DFT results

In experiments on unstrained BN (zinc blende (cubic), F-43m), the highest zone-centre phonon is 1056 cm⁻¹ (Raman scattering). With PBEsol, we obtain for BN (boron nitride) [#216] (+1% axial strain in the [001] direction) (remark: without LO-TO splitting) a highest-frequency Γ mode without LO–TO splitting of 1041 cm⁻¹.

With SevenNet-0 (machine-learned potential), we obtain for TiNbC2 [R3m] (remark: without LO-TO splitting) a highest-frequency Γ mode without LO–TO splitting of 656 cm⁻¹.

With r2SCAN+D3(BJ), we obtain for SrBi2O4 [#12] (remark: without LO-TO splitting) a highest-frequency Γ mode without LO–TO splitting of 680 cm⁻¹.

With HSE06, we obtain for Na2AcYS4 [#10] (remark: without LO-TO splitting) a highest-frequency Γ mode without LO–TO splitting of 275 cm⁻¹.

With r²SCAN, we obtain for AgAlSnS4 [#82] (remark: without LO-TO splitting) a highest-frequency Γ mode without LO–TO splitting of 447 cm⁻¹.

With revPBE0, we obtain for SnGeCO6 [#149] (remark: without LO-TO splitting) a highest-frequency Γ mode without LO–TO splitting of 855 cm⁻¹.

Calculations on WRu2Ni [P4/mmm] with PBEsol (remark: without LO-TO splitting) yield a highest-frequency Γ mode without LO–TO splitting of 235 cm⁻¹.

With PET-OMat-S (machine-learned potential), we obtain for SrAgCuGe2 [I-4m2] (remark: without LO-TO splitting) a highest-frequency Γ mode without LO–TO splitting of 213 cm⁻¹.

With PET-OMAD-S (machine-learned potential), we obtain for BaSr2S3 [#71] (remark: without LO-TO splitting) a highest-frequency Γ mode without LO–TO splitting of 295 cm⁻¹.

Calculations on Cs2TlInI4 [P2/m] with HSE06 (remark: without LO-TO splitting) yield a highest-frequency Γ mode without LO–TO splitting of 66 cm⁻¹.

Calculations on Ni6Te3Se [R3] with MACE-MPA-0 (machine-learned potential) (remark: without LO-TO splitting) yield a highest-frequency Γ mode without LO–TO splitting of 229 cm⁻¹.

With PET-MAD-S 1.6 (machine-learned potential), we obtain for W2Mo2Si7Ge [I4mm] (at 3 GPa) (remark: without LO-TO splitting) a highest-frequency Γ mode without LO–TO splitting of 439 cm⁻¹.